DFT results

With PBE, we obtain for Y₂Ti₂O₃S₃ (P4̄m2) (at 7.5 GPa) an electronic density of states near the Fermi level (within about 0.2 eV) of 0.495 states/eV per atom, a spin polarisation in the vicinity of the Fermi level of -12.35 % and a maximum site-projected spin moment of 0.239 μB.

In the lab, unstrained Co (P63/mmc) shows an ordered moment of 1.71 μB (powder, for Co). Calculations on hcp Co (P6₃/mmc) ((0001) in-plane biaxial strain of -2%) with PBE yield an electronic density of states near the Fermi level (within about 0.2 eV) of 0.857 states/eV per atom, a spin polarisation in the vicinity of the Fermi level of -62.80 % and a maximum site-projected spin moment of 1.621 μB.

With RPBE, we obtain for TiFe₃Co₂ (Cmmm) ((010) in-plane biaxial strain of -3%) (remark: doubtful) an electronic density of states near the Fermi level (within about 0.2 eV) of 0.675 states/eV per atom, a spin polarisation in the vicinity of the Fermi level of -30.85 % and a maximum site-projected spin moment of 2.499 μB.

Calculations on fcc Ru with PBEsol yield an electronic density of states near the Fermi level (within about 0.2 eV) of 1.022 states/eV per atom and a mean carrier speed at the Fermi energy of 7.088 10⁵ m/s.

With PBEsol, we obtain for RbLi₄La (P6/mmm) (-3% [0001] uniaxial strain, lateral dimensions fixed) an electronic density of states near the Fermi level (within about 0.2 eV) of 0.874 states/eV per atom, a strain energy Es of 1.825 meV atom⁻¹ and an applied uniaxial stress (σ > 0 for tension) of -0.447 GPa.

With PBE, we obtain for ZrTiSiGe (Pm) (at 3 GPa) an electronic density of states near the Fermi level (within about 0.2 eV) of 0.263 states/eV per atom.

Calculations on Cr₂PtSe₂Te₄ (P3m1) with revPBE yield an electronic density of states near the Fermi level (within about 0.2 eV) of 0.415 states/eV per atom, a spin polarisation in the vicinity of the Fermi level of 38.86 % and a maximum site-projected spin moment of 2.696 μB.

Calculations on Li₃Cr₂Zn₃ (P4mm) ((001) in-plane biaxial strain of +1%) with PBE yield an electronic density of states near the Fermi level (within about 0.2 eV) of 0.503 states/eV per atom, a spin polarisation in the vicinity of the Fermi level of -13.04 %, a maximum site-projected spin moment of 3.673 μB, a strain energy Es of 0.318 meV atom⁻¹ and a mean biaxial stress (tension positive) of 0.331 GPa.

With SCAN, we obtain for TaMo₂N₃ (P3̄m1) an electronic density of states near the Fermi level (within about 0.2 eV) of 0.549 states/eV per atom.

With PBE+D3(BJ)+SOC, we obtain for CuSe (P4/nmm) (uniaxial strain ε = -1.5% along [100]) an electronic density of states near the Fermi level (within about 0.2 eV) of 0.671 states/eV per atom and a mean carrier speed at the Fermi energy of 4.662 10⁵ m/s.

Calculations on CaCu5-type SrPt₅ with rSCAN yield an electronic density of states near the Fermi level (within about 0.2 eV) of 0.532 states/eV per atom.

With r2SCAN, we obtain for Hf₂MoRu₃Si₃ (Amm2) (remark: doubtful: the average over energy may be far from the value at the Fermi level itself, and can even change the other way) an electronic density of states near the Fermi level (within about 0.2 eV) of 0.556 states/eV per atom.

With SCAN, we obtain for TaCd₃ (Pm3̄m) ((001) in-plane biaxial strain of +1%) an electronic density of states near the Fermi level (within about 0.2 eV) of 0.347 states/eV per atom and a mean carrier speed at the Fermi energy of 5.603 10⁵ m/s.

When AlCo (Pm-3m) is measured, the Young's modulus is 294 GPa (B2). With PBE, we obtain for B2 AlCo (Pm3̄m) an electronic density of states near the Fermi level (within about 0.2 eV) of 0.430 states/eV per atom, a VRH shear modulus G of 109.7 GPa, a polycrystalline Young's modulus (Hill) of 273.6 GPa, an elastic tensor component C12 of 129.7 GPa, an elastic tensor component C44 of 141.1 GPa and a Poisson's ratio νH in the Hill approximation of 0.247.

With PBE, we obtain for Nb₄AsP₃ (C2) ((001) in-plane biaxial strain of +1%) (remark: doubtful) an electronic density of states near the Fermi level (within about 0.2 eV) of 0.132 states/eV per atom.

Calculations on TaWCr2P4 (Amm2) with rev-vdW-DF2 yield an electronic density of states near the Fermi level (within about 0.2 eV) of 0.446 states/eV per atom.

With PBE, we obtain for SrCaRu₂O₆ (I4̄2m) ((100) in-plane biaxial strain of -1.5%) an electronic density of states near the Fermi level (within about 0.2 eV) of 0.542 states/eV per atom, a spin polarisation in the vicinity of the Fermi level of -34.30 %, a maximum site-projected spin moment of 1.252 μB, a strain energy Es of 5.123 meV atom⁻¹ and a mean biaxial stress (tension positive) of -4.142 GPa.

With PW91, we obtain for Zr₂CSn MAX phase an electronic density of states near the Fermi level (within about 0.2 eV) of 0.400 states/eV per atom.

Calculations on Nb₂Mo₃ (I4/mmm) with optB88-vdW yield an electronic density of states near the Fermi level (within about 0.2 eV) of 0.546 states/eV per atom.

Calculations on Sr₂TiLaO₆ (Fm3̄m) with r2SCAN yield an electronic density of states near the Fermi level (within about 0.2 eV) of 0.762 states/eV per atom.

Calculations on FeCo3PdNi3 (P-4m2) with WC yield an electronic density of states near the Fermi level (within about 0.2 eV) of 1.118 states/eV per atom, a spin polarisation in the vicinity of the Fermi level of -67.30 % and a maximum site-projected spin moment of 2.568 μB.

Calculations on InGaSbAs₃ (P3m1) with PBE yield an electronic density of states near the Fermi level (within about 0.2 eV) of 0.177 states/eV per atom.

With PBE, we obtain for half-Heusler IrMnSb (F4̄3m) ((111) in-plane biaxial strain of +1.5%) an electronic density of states near the Fermi level (within about 0.2 eV) of 0.593 states/eV per atom, a mean carrier speed at the Fermi energy of 4.195 10⁵ m/s, a spin polarisation in the vicinity of the Fermi level of 20.62 %, a maximum site-projected spin moment of 3.981 μB, a strain energy Es of 4.812 meV atom⁻¹ and a mean biaxial stress (tension positive) of 2.617 GPa.

With PBEsol, we obtain for BaPtSb (P-6m2) an electronic density of states near the Fermi level (within about 0.2 eV) of 0.660 states/eV per atom.

With WC, we obtain for YTaTe₄ (P6̄m2) (at 1.5 GPa) an electronic density of states near the Fermi level (within about 0.2 eV) of 0.936 states/eV per atom.

Calculations on Cu₃Al (P4/mmm) (-4.5% [001] uniaxial strain, lateral dimensions fixed) with r2SCAN yield an electronic density of states near the Fermi level (within about 0.2 eV) of 0.282 states/eV per atom and a mean carrier speed at the Fermi energy of 10.57 10⁵ m/s.

Calculations on NbW (Cmmm) with PBE yield an electronic density of states near the Fermi level (within about 0.2 eV) of 0.663 states/eV per atom and a mean carrier speed at the Fermi energy of 7.106 10⁵ m/s.

Calculations on DyBi₂O₄F (P4/mmm) with PBEsol (remark: doubtful) yield an electronic density of states near the Fermi level (within about 0.2 eV) of 1.838 states/eV per atom.

Calculations on Ga₂AlInAsBi₃ (Cm) with PBE (remark: doubtful) yield an electronic density of states near the Fermi level (within about 0.2 eV) of 0.069 states/eV per atom.

Calculations on NbSiC₂ (P6₃mc) with PBE yield an electronic density of states near the Fermi level (within about 0.2 eV) of 0.414 states/eV per atom.

Calculations on SnSi₃C₂Ge₂ (P3m1) with r2SCAN yield an electronic density of states near the Fermi level (within about 0.2 eV) of 0.091 states/eV per atom.

With RPBE, we obtain for Cu₃Si (P6̄m2) an electronic density of states near the Fermi level (within about 0.2 eV) of 0.311 states/eV per atom.